Computed values

r²SCAN run on Sc₂Ir₃Ga₉ (Cmcm, No. 63) finished: mean atomic volume = 16 Å^3/atom
r²SCAN run on lithiowodginite (LiTa₃O₈) finished: mean atomic volume = 11 Å^3/atom; vs measured: volume = 11.41 Å³/atom (diffraction)
r²SCAN run on CrCo6Ga5 (P-3m1) finished: mean atomic volume = 12 Å^3/atom
r2SCAN+rVV10 run on CaSbO₂Cl (P2₁/m, No. 11) finished: mean atomic volume = 19 Å^3/atom
r²SCAN run on Ho₃O₂Se (P-3m1, No. 164) finished: mean atomic volume = 17 Å^3/atom
r2SCAN+U run on quadruple perovskite LaCu₃Cr₄O₁₂ finished: mean atomic volume = 10 Å^3/atom
HSE06 run on CuHgInTe₃ (C222₁, No. 20) finished: mean atomic volume = 32 Å^3/atom
r²SCAN run on MnFe4B2P (I4/mcm) finished: mean atomic volume = 10 Å^3/atom